DFT results

PBEsol run on KMgSbBr2Cl4 (space group C2) (remark: doubtful) finished: mean electron effective mass = 1.12 electron masses
LDA run on rhombohedral nickel oxide (space group R3̄m) finished: calculated widest gap near the Fermi level = 0.375 eV, calculated gap between filled and empty levels = 0.375 eV [measured: band gap = 4.0 eV (powder, O K-edge x-ray emission and absorption)]